{"compound": "uranium oxysulfide (UOS)", "space_group": "No. 129", "method": "DFT-r2SCAN", "minimum uranium–oxygen bond distance d_min [angstrom]": 2.35, "minimum uranium–sulfur bond distance d_min [angstrom]": 2.93}
{"compound": "Ni2PdSe4", "space_group": "P-1", "method": "DFT-r2SCAN", "unscreened free-electron (Drude) plasma energy [eV]": 3.31, "minimum unscreened plasma energy over polarizations [eV]": 2.94, "lowest-energy plasmon [eV]": 20.19, "−Re(ε)/Im(ε) at a wavelength of 633 nm": 0.32, "solar absorptance at zero transmittance [%]": 41, "visible light transmission (VLT) through a 10 nm film [%]": 31}
{"compound": "C17H15BrN2O3", "space_group": "No. 2", "method": "r2SCAN+rVV10", "minimum carbon–bromine bond distance d_min [angstrom]": 1.90}
{"compound": "La5Ni2", "space_group": "C2/c", "method": "DFT-r2SCAN", "number of 5d electrons per lanthanum atom in filled states": 2.3, "band center ε_5d − EF of occupied La states [eV]": -1.38, "number of 4f electrons per lanthanum atom in filled states": 0.1, "band center ε_4f − EF of occupied La states [eV]": -1.26, "number of 3d electrons per nickel atom in filled states": 8.8, "band center ε_3d − EF of occupied Ni states [eV]": -2.10}
{"compound": "CaAu11Ga intermetallic", "space_group": "No. 12", "method": "DFT-r2SCAN", "plasma frequency [eV]": 5.22, "Fermi velocity vF (rms) [×10⁵ m/s]": 8.69, "electrical resistivity times electron MFP [×10⁻¹⁶ Ω m²]": 16.4, "minimum plasma frequency [eV]": 4.59, "ωp,max [eV]": 5.74, "product of resistivity and electron mean free path along the most favourable axis [×10⁻¹⁶ Ω m²]": 13.7}
{"compound": "CaBi2Cu2O4Se2", "space_group": "No. 139", "method": "r2SCAN+rVV10", "ΔEf [eV per atom]": -1.26}
{"compound": "LaMg3Ni2 intermetallic", "space_group": "No. 12", "method": "DFT-r2SCAN", "mean Bader atomic volume of lanthanum [Å3]": 24.8, "mean Bader atomic volume of magnesium [Å3]": 9.0, "mean Bader atomic volume of nickel [Å3]": 34.9}
{"compound": "ordered WSe0.5S1.5", "space_group": "No. 187", "method": "r2SCAN shifted to the HSE06 gap with spin–orbit coupling", "long-wavelength refractive index": 3.37, "ε∞": 11.3, "index of refraction at 589 nm": 4.00, "static electronic birefringence": 0.718, "double refraction for 589 nm light": 1.282, "lowest photon energy with direct absorption coefficient α_dir ≥ 1 μm⁻¹ [eV]": 1.86}
{"compound": "Ca3Ir intermetallic", "space_group": "No. 62", "method": "DFT-r2SCAN", "unscreened free-electron (Drude) plasma energy [eV]": 2.42, "minimum unscreened plasma energy over polarizations [eV]": 2.24, "lowest-energy plasmon [eV]": 8.71, "−Re(ε)/Im(ε) at a wavelength of 633 nm": 0.19, "solar absorptance at zero transmittance [%]": 47, "visible light transmission (VLT) through a 10 nm film [%]": 36}
{"compound": "barium gold phosphide (BaAu2P)", "space_group": "No. 119", "method": "r2SCAN+rVV10", "remark": "metallic, and in good metals electrons carry most of the heat", "B/G": 2.36, "longitudinal wave velocity [km s⁻¹]": 3.51, "vt [km s⁻¹]": 1.83, "average acoustic velocity [km s⁻¹]": 2.05, "Debye temperature θD [K]": 210, "minimum lattice thermal conductivity [W/(m·K)]": 0.48}
{"compound": "strontium hexahydroxozincate (Sr2Zn(OH)6)", "space_group": "No. 14", "method": "DFT-r2SCAN", "elastic stiffness C44 [GPa]": 43.9, "elastic stiffness C55 [GPa]": 35.1, "elastic stiffness C66 [GPa]": 34.2, "elastic stiffness C15 [GPa]": -4.4, "elastic stiffness C25 [GPa]": -6.9, "elastic stiffness C35 [GPa]": 0.5}
{"compound": "CaAg3Al intermetallic", "space_group": "No. 194", "method": "DFT-r2SCAN", "plasma frequency [eV]": 4.31, "Fermi velocity vF (rms) [×10⁵ m/s]": 6.46, "electrical resistivity times electron MFP [×10⁻¹⁶ Ω m²]": 18.0, "minimum plasma frequency [eV]": 3.97, "ωp,max [eV]": 4.94, "product of resistivity and electron mean free path along the most favourable axis [×10⁻¹⁶ Ω m²]": 14.3}
{"compound": "lithium thallium silver selenide (LiTl2AgSe4)", "space_group": "No. 82", "method": "r2SCAN+rVV10 shifted to the HSE06 gap", "ordinary index no at 589 nm (E ⊥ c)": 3.71, "real part of the refractive index for E ∥ c at 589 nm": 3.56}
{"compound": "Ti11Co4In9", "space_group": "Cmmm", "method": "DFT-r2SCAN", "average volume per atom [A^3/atom]": 17.2}
{"compound": "C10H15Cl2CrO", "space_group": "No. 2", "method": "r2SCAN+rVV10", "energy separation to the next valence band of the same spin [eV]": 0.00, "energy offset to the valence-band maximum of the other spin channel [eV]": 0.34}
{"compound": "NaMo2(PO4)3", "space_group": "No. 5", "method": "r2SCAN+U", "minimum phosphorus–oxygen bond distance d_min [angstrom]": 1.51, "minimum molybdenum–oxygen bond distance d_min [angstrom]": 1.97, "minimum sodium–oxygen bond distance d_min [angstrom]": 2.40}
{"compound": "Sr2NiPd3Ge4", "space_group": "P-4m2", "method": "DFT-r2SCAN", "mean Bader atomic volume of strontium [Å3]": 18.0, "mean Bader atomic volume of nickel [Å3]": 16.0, "mean Bader atomic volume of palladium [Å3]": 21.5, "mean Bader atomic volume of germanium [Å3]": 19.1}
{"compound": "YbCu2 intermetallic", "space_group": "No. 194", "method": "DFT-r2SCAN", "average volume per atom [A^3/atom]": 16.2, "lab value": "YbCu2 (Imma): volume 18.22 Å³/atom (diffraction)"}
{"compound": "Ni2Rh2GeSi", "space_group": "No. 26", "method": "DFT-r2SCAN", "ΔEf [eV per atom]": -0.57}
{"compound": "rubidium barium mercury sulfide (Rb2BaHg2S4)", "space_group": "No. 12", "method": "r2SCAN+rVV10", "mh* (∥ c) [m_0]": 0.95, "mh* (∥ b) [m_0]": 1.2, "mh* normal to the bc plane [m_0]": 19}
{"compound": "Y5Pd4Pt", "space_group": "P4/mmm", "method": "DFT-r2SCAN", "unscreened free-electron (Drude) plasma energy [eV]": 6.20, "minimum unscreened plasma energy over polarizations [eV]": 5.95, "lowest-energy plasmon [eV]": 11.11, "−Re(ε)/Im(ε) at a wavelength of 633 nm": 0.68, "solar absorptance at zero transmittance [%]": 39, "visible light transmission (VLT) through a 10 nm film [%]": 48}
{"compound": "lithium calcium neptunium nitride (LiCa2NpN4)", "space_group": "No. 139", "method": "DFT-r2SCAN", "number of 6d electrons per neptunium atom in filled states": 2.1, "normalized first moment of the occupied Np 6d projected density of states about the VBM [eV]": -3.43, "number of 5f electrons per neptunium atom in filled states": 3.8, "normalized first moment of the occupied Np 5f projected density of states about the VBM [eV]": -2.05, "number of 2p electrons per nitrogen atom in filled states": 4.1, "normalized first moment of the occupied N 2p projected density of states about the VBM [eV]": -2.45}
{"compound": "potassium sodium mercury telluride (KNaHgTe2)", "space_group": "No. 119", "method": "r2SCAN+rVV10 shifted to the HSE06 gap", "ordinary index no at 589 nm (E ⊥ c)": 3.54, "real part of the refractive index for E ∥ c at 589 nm": 3.25}
{"compound": "TaCu4Au intermetallic", "space_group": "No. 216", "method": "DFT-r2SCAN", "average Bader charge of Ta [e]": 1.45, "average Bader charge of Cu [e]": -0.16, "average Bader charge of Au [e]": -0.82}
{"compound": "CaIn6Te10", "space_group": "C2", "method": "r2SCAN+rVV10", "splitting of the top two valence bands [eV]": 0.13}
{"compound": "lanthanum zinc germanide (La3ZnGe3)", "space_group": "No. 44", "method": "DFT-r2SCAN", "average volume per atom [A^3/atom]": 25.4}
{"compound": "6H-strontium manganite", "method": "r2SCAN+U", "electron effective mass [m_0]": 3.30}
{"compound": "ordered PdIn0.5Ga0.5", "space_group": "No. 194", "method": "DFT-r2SCAN", "number of 4d electrons per palladium atom in filled states": 9.3, "band center ε_4d − EF of occupied Pd states [eV]": -3.33, "number of 5s electrons per indium atom in filled states": 1.1, "band center ε_5s − EF of occupied In states [eV]": -5.75, "number of 5p electrons per indium atom in filled states": 1.9, "band center ε_5p − EF of occupied In states [eV]": -3.17}
{"compound": "Ti6Pt7Ga16 intermetallic", "space_group": "No. 225", "method": "DFT-r2SCAN", "number of 3d electrons per titanium atom in filled states": 2.9, "band center ε_3d − EF of occupied Ti states [eV]": -1.84, "number of 5d electrons per platinum atom in filled states": 8.9, "band center ε_5d − EF of occupied Pt states [eV]": -4.68, "number of 4s electrons per gallium atom in filled states": 1.1, "band center ε_4s − EF of occupied Ga states [eV]": -7.68}
{"compound": "KGe3SbO9", "space_group": "No. 188", "method": "DFT-r2SCAN", "ΔEf [eV per atom]": -1.81}
{"compound": "YFe(AsO4)2", "space_group": "I-4m2", "method": "r2SCAN+U", "minimum arsenic–oxygen bond distance d_min [angstrom]": 1.68, "minimum iron–oxygen bond distance d_min [angstrom]": 2.17, "minimum yttrium–oxygen bond distance d_min [angstrom]": 2.24}
{"compound": "CaMgAg2 intermetallic", "space_group": "No. 166", "method": "DFT-r2SCAN", "shear modulus of elasticity [GPa]": 17.3, "Young's modulus E [GPa]": 44.1, "Poisson's ratio": 0.28, "density ρ [g/cm³]": 5.09, "bulk modulus under hydrostatic loading [GPa]": 24.0, "Ranganathan–Ostoja-Starzewski anisotropy index": 2.7}